[r²SCAN] ordered Ta0.5Nb0.5P(100) surface in Imm2, t_film = 10.0 Å: work function = 4.70 eV
[GGA-PBEsol] alpha-yttrium(10-10) surface, t_film = 12.5 Å: work function = 3.36 eV [experimental value: Y (hcp, P63/mmc): work function = 3.1 eV (polycrystal)]
[optB86b-vdW] WTe2 (tungsten ditelluride), tantalum substituting for tungsten (Ta_{W}) in a sheet, 8.33% Ta doping: work function = 4.97 eV
[GGA-PBEsol] Pb3Si2C3, arsenic substituting for lead (As_{Pb}) (next to 1 C) in a sheet, 16.7% As doping (remark: doubtful): work function = 3.93 eV
[DFT-LDA] GaBi (gallium bismuthide), slab cut parallel to the (110) plane, t ≈ 9 Å, outermost Bi atoms replaced with P: work function = 4.98 eV
[GGA-PBE] C (carbon), 2D slab (remark: doubtful): work function = 4.24 eV
[GGA-PBE] CoPdO2 delafossite(11-20) surface, t_film = 5.7 Å: work function = 4.80 eV [experimental value: CoPdO2 (R-3m): work function = 7.8 eV (single crystal, (0001) face, scanning tunnelling microscopy)]
[r²SCAN] CsCl-type LiHg in Pm-3m, (110) surface, 4.6 Å film: work function = 3.31 eV
[HSE03] HfSiC2(11-20) surface in P3m1, t_film = 5.0 Å: work function = 3.72 eV
[DFT-LDA] Si3CGe2(11-20) surface in P3m1, t_film = 5.4 Å: work function = 5.03 eV
[GGA-PBE] TaMoO4 in Pm, sheet, 1 layer: work function = 7.25 eV
[DFT-LDA] BaSi2 (barium disilicide) in P6/mmm, (11-20) facet, t_film = 8.2 Å: work function = 3.39 eV
[DFT-LDA] GaFe3, slab cut parallel to the (111) plane, t ≈ 8 Å, outermost Fe atoms replaced with Pt: work function = 5.13 eV
[PBE+D3(BJ)] VScAs2Cl2 in Pm, 2D slab, 1L (remark: doubtful): work function = 5.02 eV
[rSCAN] ordered Mg0.75Cd0.25, slab cut parallel to the (111) plane, thickness t ≈ 8 Å: work function = 4.03 eV
[GGA-PBEsol] theta-CuAl2(101) surface in I4/mcm, t_film = 9.4 Å: work function = 4.59 eV
[RPBE] Zr, (111) film, about 10 Å thick, with Ta for the outermost Zr: work function = 4.47 eV
[GGA-PBE] BaSi (barium monosilicide), slab cut parallel to the (001) plane, thickness t ≈ 10 Å: work function = 2.52 eV
[vdW-DF-C09] ordered Zr0.5Ti0.5PtSi(100) surface in Pmn21, t_film = 7.7 Å: work function = 4.34 eV
[GGA-PBEsol] WP (tungsten phosphide) in P-6m2, (11-20) facet, t_film = 6.4 Å: work function = 4.67 eV
[DFT-LDA] Cu, (0001) film, about 10 Å thick: work function = 5.19 eV
[GGA-PBEsol] Al4Cd(10-11) surface in R-3m, t_film = 10.0 Å: work function = 4.06 eV
[DFT-LDA] NiCoFe(010) surface in Imm2, t_film = 7.0 Å: work function = 5.09 eV
[r²SCAN] Al2NiRu, slab cut parallel to the (110) plane, t ≈ 10 Å, outermost Al atoms replaced with Si: work function = 4.92 eV
[GGA-PBEsol] Cu5Pt(010) surface in Cmmm, t_film = 10.8 Å: work function = 4.65 eV
[WC] In in R-3m, (11-20) surface, 9.0 Å film: work function = 3.71 eV [experimental value: In (phase not stated): work function = 4.12 eV (polycrystal or average over low-index faces)]
[PW91] ordered Zr0.5Ti0.5Si(010) surface in Pmc21, t_film = 10.3 Å: work function = 3.78 eV
[DFT-LDA] MoVN2(11-20) surface in P63/mmc, t_film = 4.2 Å: work function = 4.24 eV
[GGA-PBE] Au in Fm-3m, (311) surface, 12.5 Å film: work function = 5.04 eV [experimental value: Au (Fm-3m): work function = 5.1 eV (approximate value)]
[r²SCAN] MoTaC2(11-20) surface in P-6m2, t_film = 4.4 Å: work function = 4.22 eV
[r2SCAN+SOC] ordered W0.5Mo0.5(010) surface in Cmmm, t_film = 8.9 Å: work function = 4.79 eV
[r2SCAN+SOC] LiAuO in I4/mmm, (100) surface, 9.2 Å film: work function = 6.06 eV